First-principles data

With r2SCAN, we obtain for triclinic CoIrSb2O8 (space group P-1) (+1.5% biaxial strain in the (010) plane) an average volume per atom of 11 Å³ per atom.

With BEEF-vdW, we obtain for rhombohedral Mn-Pd-In-Sn compound Mn2Pd4InSn (space group R-3m) (spins alternating (10-10) planes) a total magnetic moment per atom of 0.0 μB per atom.

Calculations on cubic lithium zirconium iridium silicide LiZrIrSi (space group F-43m) with MACE-MPA-0+D3(BJ) (machine-learned potential) yield a longitudinal sound velocity vl (polycrystalline) of 6.215 km s⁻¹, an aggregate shear-wave velocity VS of 3.128 km s⁻¹ and an elastic Debye temperature θD of 428.8 K.

When C24H12 (P21/c) at ambient pressure is measured, the volume is 9.92 Å³/atom (diffraction). With HSE06+D3, we obtain for coronene (C24H12) (at 2 GPa) an average volume per atom of 9 Å³ per atom.

Calculations on Al6NPAs4 (space group Pm) with r2SCAN yield a volumetric mass density of 3.522 g/cm³, a mean NN distance of 2.254 Å, a cell length a of 5.336 Å, a unit-cell edge length b of 3.834 Å, a length of lattice vector c of 11.67 Å and an angle between the a and c axes of the conventional cell of 90.02 °.

With HSE06, we obtain for tetragonal potassium sodium silver oxide KNa2AgO2 (space group I4/mmm) a calculated band gap of 3.1 eV.

With rVV10, we obtain for Ne (space group Fm-3m) (remark: doubtful: two programs disagree under rVV10) a direction-averaged hole mass mh (harmonic mean) of 5.580 m₀.

With r2SCAN+D3(BJ), we obtain for rhombohedral Bi2Sb2STe5 (space group R3m) (+2% uniaxial strain along [11-20]) a direction-averaged hole mass mh (harmonic mean) of 0.297 m₀, an E_strain of 2.117 meV/atom and a stress along the uniaxial loading direction (positive for tension) of 1.057 GPa.

Calculations on tetragonal Ti-Mo compound Ti3Mo4 (space group I4/mmm) (+0.8% biaxial strain in the (001) plane) with HSEsol yield a calculated band gap of 0.0 eV.

Calculations on tetragonal lithium strontium chromium oxide Li2SrCrO4 (space group I-42m) with HSE06 yield a formation energy of -2.3 eV per atom.

With PET-OMat-S (machine-learned potential), we obtain for trigonal Ta-Ru-Co compound Ta2Ru7Co (space group P3m1) a formation energy of 0.1 eV per atom.

With SG4, we obtain for orthorhombic molybdenum cobalt boride MoCoB2 (space group Pnma) an electronic DOS in a window of about ±0.4 eV centered on the Fermi energy of 0.516 states/eV per atom.

With N12, we obtain for triclinic C16H10CdN4O2 (space group P-1) a calculated minimum vertical band gap of 2.587 eV.

Calculations on monoclinic C8H6S2 (space group P2_1/c) (+2.4% shear strain between [001] and [010]) with SCC-DFTB+LJ (tight binding) yield a calculated minimum vertical band gap of 2.627 eV.

With LDA, we obtain for tetragonal Ca-Mg-Pt-Al compound Ca2MgPt4Al3 (space group P-4m2) an electronic DOS in a window of about ±0.2 eV centered on the Fermi energy of 0.472 states/eV per atom.

With r2SCAN+SOC, we obtain for tetragonal manganese cobalt selenide MnCoSe2 (space group P-4m2) an electronic DOS in a window of about ±0.2 eV centered on the Fermi energy of 0.763 states/eV per atom, a largest on-site spin moment of 3.699 μ_B and a magnitude of the largest atomic orbital magnetic moment of 0.100 μ_B.

Calculations on monoclinic Mg3ZnGe8O20 (space group Pm) with HSE06 yield a strong optical absorption onset E_onset at 10 μm⁻¹ of 5.926 eV, a power reflection coefficient at 589 nm of 8.727 %, a RI at 589 nm of 1.839, an imaginary refractive index (589 nm) of 0.000, a RI at 193 nm of 2.158 and an imaginary refractive index (193 nm) of 0.250.

With PBEsol, we obtain for FeCuGe (space group Cmcm) a volumetric mass density of 8.776 g/cm³, a mean NN distance of 2.408 Å, a cell length a of 4.059 Å, a unit-cell edge length b of 7.022 Å, a length of lattice vector c of 5.099 Å and a ⟨d⟩ from the Ge site to its 11 NNs of 2.557 Å.

Calculations on orthorhombic GaAl4AsSb4 (space group Imm2) (at 2 GPa) with r2SCAN yield a direction-averaged hole mass mh (harmonic mean) of 0.197 m₀.

With MACE-MPA-0 (machine-learned potential), we obtain for rhombohedral La-Pt-Ni compound La2PtNi3 (space group R-3m) a formation energy of -0.6 eV per atom.

With PBEsol, we obtain for cubic copper zinc cadmium oxide Cu4ZnCdO8 (space group F-43m) a total magnetic moment per atom of 0.5 μB per atom.

With PBEsol, we obtain for MnPt3Co2 (space group Pm) (on the lattice of MnFe3Co2) a calculated band gap of 0.0 eV.

With GLLB-SC, we obtain for monoclinic SrTiN2O8 (space group C2/c) (-1.2% biaxial strain in the (100) plane) a calculated minimum vertical band gap of 4.025 eV.

Calculations on trigonal barium ruthenium platinum oxide BaRuPtO6 (space group P-31m) with SevenNet-l3i5 (machine-learned potential) yield an aggregate shear-wave velocity VS of 2.168 km s⁻¹ and an elastic Debye temperature θD of 291.1 K.

With HSE06, we obtain for La6InGe2 (space group P-62m) an average volume per atom of 31 Å³ per atom.

With HSE06, we obtain for w-AlN (+4.5% shear strain between [1-100] and [11-20]) an average electron effective mass of 0.30 m₀.

Calculations on orthorhombic K2Sc2O2TeS (space group Pmm2) (on the lattice of K2Ga2O2TeS) with r2SCAN yield an electronic DOS in a window of about ±0.2 eV centered on the Fermi energy of 0.233 states/eV per atom.

Experimentally, unstrained VO2 (P21/c) has a band gap of 0.6 eV. Calculations on VO2 (space group Cmcm) (+2.25% biaxial strain in the (001) plane, other dimensions held) with r2SCAN yield a calculated band gap of 0.0 eV.

With PBEsol, we obtain for MgZrNi2 (space group P42/mmc) an average volume per atom of 15 Å³ per atom.

With HSE06+D3(BJ), we obtain for monoclinic C6H8N2O3 (space group C2/c) (at 1.5 GPa) an average electron effective mass of 3.00 m₀.

With WC, we obtain for tetragonal gold copper silicide Au3Cu4Si (space group P4/mmm) a calculated band gap of 0.0 eV.

Calculations on trigonal zinc aluminum telluride Zn2Al2Te5 (space group P-3m1) with HSE06+D3(BJ) (remark: doubtful) yield a calculated band gap of 0.2 eV.